Computed values

Formula & Symmetry & Case & Theory & Volume [Å³/atom] & experiment \\
\hline
GaAl3As3Sb & R3m & - & PBEsol & 24.4 & - \\
RuCoNi2Si8 & Cmmm & +0.75% isotropic strain within the (001) plane & r2SCAN & 13.4 & - \\
TaW & Cmmm & - & LDA & 16.1 & - \\
Ba2LaNbO6 & C2/m & +1% biaxial strain in the (001) plane & PET-OMAD-S+D3(BJ) (machine-learned potential) & 15.9 & unstrained Ba2LaNbO6 (C2/m): volume 15.61 Å³/atom (300 K, diffraction) \\
lonsdaleite Ge & - & - & GFN1-xTB (tight binding) & 24.3 & Ge (Fd-3m): volume 22.63 Å³/atom (diffraction) \\
GaBAsSb & R3m & - & LDA & 19.0 & - \\
Pb2SnSe3 & P-3m1 & - & RPBE & 30.7 & - \\
CsCl-type CoHf & - & - & SCAN & 15.5 & volume 15.84 Å³/atom (diffraction) \\
TiMoSe4 & P-6m2 & - & PBE+D3(BJ) & 20.3 & - \\
InGaPAs & R3m & - & SevenNet-l3i5 (machine-learned potential) & 25.0 & - \\
cubic NaNbO3 & - & - & CHGNet 0.3.0 (machine-learned potential) & 12.9 & volume 12.24 Å³/atom (diffraction) \\
PbBi2TiO6 & R3 & - & MACE-MPA-0+D3(BJ) (machine-learned potential) & 15.1 & - \\
TaTe2 & P63/mmc & - & vdW-DF-C09 & 26.6 & TaTe2 (C2/m): volume 26.32 Å³/atom (diffraction) \\
HgVAl4Se8 & F-43m & - & PBEsol & 22.1 & - \\
cubic perovskite RbMnF3 & Pm-3m & [110] axis strained uniaxially by +2% & LDA & 14.1 & - \\
WMo6C7 & P-6m2 & - & PBEsol & 10.2 & - \\